Computed values

* hafnium zirconium nitride Hf2ZrN4 [Cmcm], neutral Hf-on-Zr antisite, 42-atom cell: HISS calculated widest gap in the density of states around EF 1.144 eV, calculated electronic gap between occupied and empty levels 1.144 eV
* cubic trihafnium tetranitride, Zn dopant on a Hf site, 16.7% Zn: HSE calculated widest gap in the density of states around EF 2.330 eV, calculated electronic gap between occupied and empty levels 0.000 eV [experimental value: undoped Hf3N4 (cubic Th3P4 type, I-43d): band gap = 1.8 eV (nearly direct; spectroscopy combined with theory, soft X-ray spectroscopy)]
* Cs2Sn2O3 [R-3m]: rev-vdW-DF2 calculated widest gap in the density of states around EF 0.883 eV, calculated electronic gap between occupied and empty levels 0.883 eV
* Bi2Sb2STe5 [Cm], Se dopant on a Te site (site 5 of 5), 1 in 15: HSE06+D3(BJ) calculated widest gap in the density of states around EF 0.809 eV, calculated electronic gap between occupied and empty levels 0.809 eV
* sodium gold zirconium telluride NaAu3ZrTe4 [P-43m], neutral Na vacancy, 36-atom cell: HSE calculated widest gap in the density of states around EF 1.348 eV, calculated electronic gap between occupied and empty levels 0.000 eV
* ZnO [P3m1], Al substituting for Zn (site 6 of 6), 1 in 18: AM05 calculated widest gap in the density of states around EF 0.644 eV, calculated electronic gap between occupied and empty levels 0.000 eV [experimental value: undoped ZnO (P63mc): band gap = 3.2 eV (300 K)]
* Sr3ScRhO6 [R-3c], Ba substituting for Sr, 1 in 12: HSE calculated widest gap in the density of states around EF 4.165 eV, calculated electronic gap between occupied and empty levels 4.165 eV
* wurtzite indium monoarsenide, Lu dopant on an In site, 1 in 18: HSE calculated widest gap in the density of states around EF 0.613 eV, calculated electronic gap between occupied and empty levels 0.613 eV [experimental value: InAs (wurtzite, P63mc): band gap = 0.48 eV (nanostructure, 10 K, polarized photocurrent spectroscopy)]
* Hf3SiO8 [P-43m]: DFT-LDA calculated widest gap in the density of states around EF 4.103 eV, calculated electronic gap between occupied and empty levels 4.103 eV
* Sn3Ge5SeTe7 [P1]: DFT-LDA calculated widest gap in the density of states around EF 0.231 eV, calculated electronic gap between occupied and empty levels 0.231 eV
* spinel dimagnesium silicate: HSE calculated widest gap in the density of states around EF 7.005 eV, calculated electronic gap between occupied and empty levels 7.005 eV [experimental value: Mg2SiO4 (Pnma): optical gap = 8.4 eV (optical absorption and reflectivity)]
* Fr2GeP2 [Ibam], neutral Ge-on-P antisite, 30-atom cell: HSE calculated widest gap in the density of states around EF 1.046 eV, calculated electronic gap between occupied and empty levels 1.046 eV, cell spin magnetic moment 1 μB, max. atomic spin moment ms 0.299 μB